{"formula": "ordered NaSbSe1.75S0.25", "sg": "R3m", "xc": "PET-OMat-S (machine-learned potential)", "cell volume per atom [Å3/atom]": 26}
{"formula": "BaSr", "sg": "Pm-3m", "xc": "r2SCAN", "cell volume per atom [Å3/atom]": 61}
{"formula": "Cd3SSe2", "sg": "R3", "xc": "Stillinger-Weber (force field)", "cell volume per atom [Å3/atom]": 27}
{"formula": "ordered Al0.5Ga0.5Sb0.5As0.5", "sg": "Pmm2", "xc": "PBE", "cell volume per atom [Å3/atom]": 27}
{"formula": "SeS5", "sg": "C2", "xc": "PBE+D3(BJ)", "cell volume per atom [Å3/atom]": 24}
{"formula": "InGaS3", "sg": "C2/m", "xc": "PET-MAD-S 1.6 (machine-learned potential)", "cell volume per atom [Å3/atom]": 22}
{"formula": "C4NbTi3", "sg": "Pm-3m", "xc": "MACE-MPA-0 (machine-learned potential)", "cell volume per atom [Å3/atom]": 10}
{"formula": "CoGePt2Si2Ti3", "sg": "Amm2", "xc": "PBE", "cell volume per atom [Å3/atom]": 15}
{"formula": "GeIrRuSi", "sg": "P4mm", "xc": "r2SCAN", "cell volume per atom [Å3/atom]": 13}
{"formula": "BaSrSnTiO6", "sg": "Pmmm", "xc": "PBEsol", "cell volume per atom [Å3/atom]": 13}
{"formula": "ordered BiAl0.5Ga0.5O3", "sg": "R3", "xc": "MACE-MPA-0 (machine-learned potential)", "cell volume per atom [Å3/atom]": 12}
{"formula": "FeB-type titanium monosilicide", "xc": "SevenNet-l3i5 (machine-learned potential)", "cell volume per atom [Å3/atom]": 15}
{"formula": "3C-silicon carbide", "sg": "F-43m", "xc": "PBE", "cell volume per atom [Å3/atom]": 10, "experiment": "volume = 10.35 Å³/atom (diffraction)"}
{"formula": "rock-salt NaF", "sg": "Fm-3m", "xc": "PET-MAD-S 1.6 (machine-learned potential)", "cell volume per atom [Å3/atom]": 12, "experiment": "volume = 12.49 Å³/atom (341 K, diffraction)"}
{"formula": "tetragonal barium tetrafluorostannate", "xc": "PET-OMat-S+D3(BJ) (machine-learned potential)", "cell volume per atom [Å3/atom]": 17}
{"formula": "ordered W0.75Mo0.25Te1.75Se0.25", "sg": "Pm", "xc": "PBE+D3(BJ)", "cell volume per atom [Å3/atom]": 24}
{"formula": "CSi3", "sg": "P-4m2", "xc": "GFN1-xTB (tight binding)", "cell volume per atom [Å3/atom]": 16}
{"formula": "wurtzite cadmium telluride", "xc": "PET-OMAD-S (machine-learned potential)", "cell volume per atom [Å3/atom]": 34, "experiment": "CdTe (F-43m): volume = 34.01 Å³/atom (diffraction)"}
{"formula": "epsilon-tantalum nitride", "sg": "P-62m", "xc": "PBEsol", "cell volume per atom [Å3/atom]": 11, "experiment": "volume = 11.34 Å³/atom (diffraction)"}
{"formula": "CsK3Ag4O4", "sg": "Imm2", "xc": "MACE-MPA-0 (machine-learned potential)", "cell volume per atom [Å3/atom]": 25}
{"formula": "CoSbS", "sg": "P213", "xc": "PET-OMat-S+D3(BJ) (machine-learned potential)", "cell volume per atom [Å3/atom]": 16, "experiment": "CoSbS (Pmn21): volume = 17.15 Å³/atom (diffraction)"}
{"formula": "YAlO3", "sg": "Imma", "xc": "SevenNet-l3i5 (machine-learned potential)", "cell volume per atom [Å3/atom]": 10, "experiment": "YAlO3 (P63/mmc): volume = 12.34 Å³/atom (diffraction)"}
{"formula": "CuAu-type In0.5Ga0.5P", "xc": "GFN1-xTB (tight binding)", "cell volume per atom [Å3/atom]": 24}
{"formula": "AgNi3", "sg": "Pm-3m", "xc": "PBEsol", "cell volume per atom [Å3/atom]": 12}